DFT results

When Ag3Fe in Pm-3m is calculated with WC (remark: not the ground state), the volume is 16 Å³ per atom. We ran HSE06+D3(BJ) on TiWS4 in P-6m2 and found that its calculated band gap is 0.0 eV. We ran DFT-r2SCAN on Na3TeF in Pm-3m (+1.5% (001) biaxial strain, out-of-plane dimension fixed) and found that its electron effective mass is 0.26 electron masses. We ran DFT (LDA) on BiSnInCu3 in R3 (lattice fixed to that of Au3InSnBi) (remark: doubtful) and found that its density of states within about 0.2 eV of the Fermi level is 0.421 states/eV per atom. We ran DFT-r2SCAN on LaMn2Si2N in Cmmm (+1% uniaxial strain along [100], other dimensions held) and found that its density of states within about 0.4 eV of the Fermi level is 0.446 states/eV per atom and its largest spin moment on one atom is 2.701 μB. When C7H4F2Se in P2_1/m (under 1 GPa pressure) is calculated with r2SCAN+D3(BJ) (remark: doubtful: the cell isn't fully relaxed), the electron effective mass is 1.24 electron masses. We ran DFT-r2SCAN on HgBaAsF in P4/nmm (under 3 GPa pressure) and found that its volume is 22 Å³ per atom. When Zn3Hg2Se2STe2 in P1 (P1 chemical order, 59% hetero-pairs) is calculated with SCAN+rVV10 (remark: doubtful: it includes the strain energy of another functional's geometry), the formation energy is -0.4 eV per atom. We ran r2SCAN+SOC on Cu6NbTi5 in Immm (lattice fixed to that of Ti5NbIr6) and found that its calculated band gap is 0.0 eV. We ran MS-PBEl on A15 AuV3 in Pm-3n and found that its volume is 14 Å³ per atom. As measured, AuV3 (Pm-3m) has a volume of 15.57 Å³/atom (diffraction). We ran DFT-r2SCAN on Fe2Pt5Zn in I4/mmm (spins alternating (110) planes) and found that its density is 16.61 g/cm³ and its mean distance to the nearest neighbour is 2.664 Å. We ran SCAN on CdKCO3Cl in P-6m2 and found that its calculated band gap is 2.1 eV. When Zn3Hg2Se4Te in R3m is calculated with Stillinger-Weber (force field), the bulk modulus is 64 GPa. When BiScS3 in R3c (biaxial ε_∥ = +1%, (0001) plane) is calculated with DFT-r2SCAN (remark: doubtful: two programs disagree under PBEsol), the hole mass (harmonic mean over directions) is 1.022 m_e. We ran DFT-PBEsol on A15 V3Sn in Pm-3n and found that its volume is 15 Å³ per atom. Experimentally, it has a volume of 15.39 Å³/atom (diffraction). When V2GaB in P63/mmc is calculated with BEEF-vdW, the density of states within about 0.2 eV of the Fermi level is 0.386 states/eV per atom. When Sc6O in P-31m (-3.6% biaxial strain in the (0001) plane) is calculated with DFT-r2SCAN, the strain normal to the (0001) plane is 1.931 %. We ran DFT-PBEsol on Cd2TlFe3 in P4/mmm (remark: without LO-TO splitting) and found that its highest zone-center phonon is 219 cm⁻¹. When MgNa4Si2Se6 in C2 (-3% strain along [100], no Poisson relaxation) is calculated with B1WC, the calculated smallest direct gap is 3.805 eV. As measured, unstrained MgNa4Si2Se6 (C2) has a band gap of 2.85 eV (UV-vis-NIR diffuse reflectance). We ran DFT-PBEsol on In2IrBa in Cmcm (+1% (001) biaxial strain, out-of-plane dimension fixed) and found that its density of states within about 0.2 eV of the Fermi level is 0.504 states/eV per atom, its energy relative to the unstrained cell is 1.252 meV/atom and its mean in-plane stress, positive in tension is 1.061 GPa. When UPTe in P4/nmm is calculated with BEEF-vdW, the calculated band gap is 0.0 eV. We ran DFT-r2SCAN on Ir4VSc3 in R-3m and found that its formation energy is -0.9 eV per atom. We ran DFT-HSE06 on SiGe4 in R-3m (under 3 GPa pressure) and found that its lattice constant a is 3.932 Å, its lattice constant c is 48.12 Å, its density is 4.927 g/cm³, its mean distance to the nearest neighbour is 2.400 Å, its shortest distance from Si to its first shell of neighbours is 2.380 Å and its longest distance from Si to its first shell of neighbours is 2.380 Å. We ran rVV10 on C4H12Si in Pnma (at 4 GPa) and found that its hole mass (harmonic mean over directions) is 1.472 m_e. When In4SiC4 in P63mc is calculated with SevenNet-l3i5 (machine-learned potential), the bulk modulus is 118 GPa. When sodium hexafluoroiridate(IV) in P-31m (under 10 GPa pressure) is calculated with PBEsol+SOC, the magnetic moment is 0.0 μB per atom. We ran DFT (LDA) on HgZnSe2 in P2_1/m and found that its bulk modulus is 27 GPa. We ran DFT-r2SCAN on AuSrAs in P-6m2 (under 0.5 GPa pressure) and found that its volume is 25 Å³ per atom. When α-V2O5 in Pmmn (+3% shear strain between [001] and [010]) is calculated with MS-PBEl, the hole mass (harmonic mean over directions) is 2.602 m_e. When C3I3As3 in R-3c (under 3 GPa pressure) is calculated with r2SCAN+rVV10, the electron effective mass is 0.57 electron masses. When BaMgNi5P2 in P4/mmm (-0.5% uniaxial strain along [110]) is calculated with DFT-r2SCAN, the lattice constant a is 3.958 Å, the lattice constant c is 8.890 Å, the density is 6.164 g/cm³, the mean distance to the nearest neighbour is 2.378 Å, the shortest distance from Ba to its first shell of neighbours is 3.412 Å and the longest distance from Ba to its first shell of neighbours is 3.460 Å. We ran MACE-MPA-0 (machine-learned potential) on ErCoC in P42/mmc (+0.8% uniaxial strain along [100]) and found that its energy relative to the unstrained cell is 0.937 meV/atom and its uniaxial stress, positive in tension is 2.551 GPa.